Calculations on rhombohedral zinc mercury telluride (ZnHgTe2) [R3m] ((0001) biaxial strain, ε = +2%) with DFT-LDA yield a volume of 31.3 A^3/atom.

In experiments on ScN (Fm-3m), the volume is 11.46 Å³/atom (diffraction). Calculations on rock-salt scandium nitride [Fm-3m] with DFT-LDA yield a volume of 10.9 A^3/atom.

In the lab, PbS (Fm-3m) shows a volume of 25.98 Å³/atom (200 K, diffraction). Calculations on galena (lead sulfide) with PET-OMat-S (machine-learned potential) yield a volume of 27.0 A^3/atom.

Calculations on rhombohedral gallium bromide (Ga4Br7) [R-3m] ((0001) biaxial strain, ε = +1.5%) with PET-MAD-S 1.6 (machine-learned potential) yield a volume of 33.1 A^3/atom.